Computed values

With r2SCAN meta-GGA, we obtain for Tl2FeSe2 (thallium iron selenide) (space group No. 12) a max. atomic moment of 3.31 μ_B, a J_s of 0.00 T and an E(lowest non-FM order) − E(FM) of -17 meV per magnetic atom.
Calculations on Bi2CoO2F4 (space group I4/mmm) with r2SCAN+U+rVV10 yield a max. atomic moment of 2.57 μ_B, a J_s of 0.00 T and an E(lowest non-FM order) − E(FM) of -52 meV per magnetic atom. Measurements on Bi2CoO2F4 (n = 1 Aurivillius, orthorhombic P21ab, Pca21) find an ordered moment of 2.5 μB (for Co, 5 K, neutron powder diffraction).
Calculations on Hg2MnF6 (space group I4/m) with r2SCAN+U yield a max. atomic moment of 2.52 μ_B, a J_s of 0.00 T and an E(lowest non-FM order) − E(FM) of -2 meV per magnetic atom.
Calculations on S4SiV2 (space group No. 53) with r2SCAN meta-GGA yield a max. atomic moment of 1.86 μ_B, a J_s of 0.00 T and an E(lowest non-FM order) − E(FM) of -293 meV per magnetic atom.
With r2SCAN+U+rVV10, we obtain for CoOF (space group Cm) a max. atomic moment of 2.82 μ_B, a J_s of 0.00 T and an E(lowest non-FM order) − E(FM) of -158 meV per magnetic atom.
With r2SCAN meta-GGA, we obtain for intermetallic Rh2FeAl (space group No. 225) a max. atomic moment of 3.44 μ_B, a J_s of 0.99 T, an absolute value of the spin polarization at E_F of 77 % and an E(lowest non-FM order) − E(FM) of 39 meV per magnetic atom.
Calculations on La4NiMn3O12 (space group P-1) with r2SCAN+rVV10 yield a max. atomic moment of 3.36 μ_B, a J_s of 0.65 T, an absolute value of the spin polarization at E_F of 100 % and an E(lowest non-FM order) − E(FM) of 14 meV per magnetic atom.
Calculations on Y2CoPa4O14 (yttrium cobalt protactinium oxide) (space group No. 12) with r2SCAN+U yield a max. atomic moment of 2.71 μ_B, a J_s of 0.00 T and an E(lowest non-FM order) − E(FM) of -1.1 meV per magnetic atom.